Simulation summary

rhombohedral AgCo4Ti3 (space group R-3m, no. 166)
functional: PET-OMat-S (machine-learned potential)
elastic stiffness constant C44: 45.21 GPa
Poisson's ratio (Voigt–Reuss–Hill average): 0.359
isotropic aggregate V_P: 5.446 km/s
transverse wave speed c_T in a polycrystalline solid: 2.557 km/s
Debye temperature (elastic): 362.7 K

BaNi2Ga5 (space group Immm)
functional: DFT (PBEsol)
remark: without LO-TO splitting
highest-frequency Γ mode without LO–TO splitting: 308 cm⁻¹

Ta5Nb3 (space group P4/mmm), +1.5% biaxial strain in the (001) plane
functional: DFT (r2SCAN)
out-of-plane strain normal to (001): -1.591 %

ScCr4C4 (space group I4/m), at 2 GPa
functional: DFT (r2SCAN)
calculated E_gap: 0.00 eV

orthorhombic Cs2Te3 (space group Cmc21, no. 36), -2% uniaxial strain along [100]
functional: SCAN
conduction-band effective mass: 0.43 m_e

ScAuSnS3 (space group Cmcm)
functional: hybrid DFT (HSE06)
calculated lowest direct bandgap: 1.798 eV

cubic Cu4P6N12O (space group I-43m, no. 217)
functional: BEEF-vdW
magnetic moment per atom: 0.17 μ_B/atom

tetragonal RuNb8 (space group I4/mmm, no. 139), -0.5% uniaxial strain along [100]
functional: DFT (PBEsol)
calculated E_gap: 0.00 eV

rhombohedral Zn4HgSe4Te (space group R3m, no. 160)
functional: Stillinger-Weber (force field)
elastic stiffness constant C44: 21.15 GPa
Poisson's ratio (Voigt–Reuss–Hill average): 0.333
isotropic aggregate V_P: 4.073 km/s
transverse wave speed c_T in a polycrystalline solid: 2.040 km/s
Debye temperature (elastic): 234.0 K

tetragonal Ga2Fe5Si (space group I4/mmm, no. 139), -0.75% biaxial strain in the (001) plane
functional: DFT (PBEsol)
magnetic moment per atom: 0.30 μ_B/atom

orthorhombic CuS2TaO7 (space group Cmcm, no. 63)
functional: r2SCAN+D3(BJ)
remark: doubtful
conduction-band effective mass: 2.14 m_e

rhombohedral Al6N5As (space group R3, no. 146), +1% biaxial strain in the (0001) plane
functional: DFT (PBEsol)
average volume per atom: 12.2 Å³/atom

tetragonal Al4NiLa2Si2 (space group I4/mmm, no. 139)
functional: MACE-MPA-0 (machine-learned potential)
lowest zone-center optical phonon frequency (negative if imaginary): 68.43 cm⁻¹

tetragonal Al2CoIr2FeZr2 (space group P-4m2, no. 115)
functional: hybrid DFT (HSE06)
average volume per atom: 14.9 Å³/atom

tetragonal Ca2TeSe2 (space group I4/mmm, no. 139), on the lattice of Ba2TeSe2
functional: DFT (LDA)
energy at which optical absorption first reaches 10 per micrometre: 2.103 eV
reflectance (589 nm): 35.36 %
n(589 nm): 3.873
absorption index k at 589 nm: 0.470
n(193 nm): 1.094
absorption index k at 193 nm: 1.597

hexagonal TiCsI3 (space group P63/mmc, no. 194)
functional: hybrid DFT (HSE06)
highest spin magnetic moment among all atomic sites: 1.546 μB

cubic SnAu (space group Pm-3m, no. 221)
functional: DFT (r2SCAN)
calculated E_gap: 0.00 eV
measured: SnAu (B8_1, P63/mmc): band gap 0 eV (a metal, no gap)

hexagonal ZnMn6Ge (space group P-6m2, no. 187)
functional: DFT (r2SCAN)
average volume per atom: 14.6 Å³/atom

tetragonal CuAuAs2O2Se2 (space group P-4m2, no. 115)
functional: DFT (r2SCAN)
enthalpy of formation: -0.24 eV atom⁻¹

orthorhombic Zr2N2Te (space group Immm, no. 71)
functional: SCAN+rVV10
harmonic average of the effective mass of holes over crystal directions: 0.685 m_e

orthorhombic Cu3RhLa4 (space group Pmm2, no. 25)
functional: vdW-DF-cx
electronic DOS in a window of about ±0.2 eV centered on the Fermi energy: 0.956 states/eV per atom

LaTi2FeO6 (space group R3)
functional: DFT (PBEsol)
reflectance (589 nm): 13.96 %
n(589 nm): 2.134
absorption index k at 589 nm: 0.314
n(193 nm): 2.240
absorption index k at 193 nm: 1.263

trigonal Ge3Si2C (space group P3m1, no. 156), +4.5% shear strain between [11-20] and [0001]
functional: SevenNet-0 (machine-learned potential)
remark: doubtful: it relaxed to a cell whose proportions differ from the given one's by over 8%
E(ε) − E(0): 3.176 meV per atom
stress in shear: 1.282 GPa

monoclinic C18H14N2S4 (space group P21/c, no. 14), +1% biaxial strain in the (100) plane
functional: r2SCAN+D3(BJ)
a: 8.403 Å
b-axis lattice constant: 12.94 Å
c-axis lattice parameter: 8.008 Å
density: 1.517 g/cc
mean nearest-neighbour distance: 1.250 Å
distance from sulfur to the closest atom in its first coordination shell: 1.720 Å
measured: C18H14N2S4 (P21/c): a = 8.506, b = 13.054, c = 7.966 Å (295 K, X-ray diffraction, on the paper's own axes)

monoclinic P2WO6 (space group C2/m, no. 12)
functional: DFT (PBEsol)
remark: doubtful
conduction-band effective mass: 0.65 m_e

L10 NiFe (space group P4/mmm, no. 123), -2.4% uniaxial strain along [001]
functional: WC
electronic DOS in a window of about ±0.2 eV centered on the Fermi energy: 0.647 states/eV per atom
avg. Fermi velocity v_F: 4.372 10⁵ m/s
spin polarisation of the electronic states near the Fermi level: -33.51 %
highest spin magnetic moment among all atomic sites: 2.569 μB
measured: unstrained NiFe (alloy, Fm-3m): ordered moment 2.6 μB (for Fe, neutron diffuse scattering)

cubic AlMo3 (space group Fm-3m, no. 225)
functional: PET-OMat-S (machine-learned potential)
remark: without LO-TO splitting
highest-frequency Γ mode without LO–TO splitting: 320 cm⁻¹

orthorhombic Au2CsBr3 (space group Cmcm, no. 63)
functional: DFT (LDA)
conduction-band effective mass: 0.33 m_e

tetragonal PdMn2Hf3 (space group P4/mmm, no. 123)
functional: SevenNet-0 (machine-learned potential)
remark: without LO-TO splitting
highest-frequency Γ mode without LO–TO splitting: 188 cm⁻¹

tetragonal Ga2IrPtBa (space group I-4m2, no. 119)
functional: LAK
remark: doubtful: it includes the strain energy of another functional's geometry
enthalpy of formation: -0.73 eV atom⁻¹

orthorhombic SbAl2NAs2 (space group Imm2, no. 44)
functional: DFT (LDA)
calculated E_gap: 0.00 eV

monoclinic C6H9TlF3NO (space group P21/c, no. 14)
functional: optPBE-vdW
remark: doubtful
conduction-band effective mass: 3.64 m_e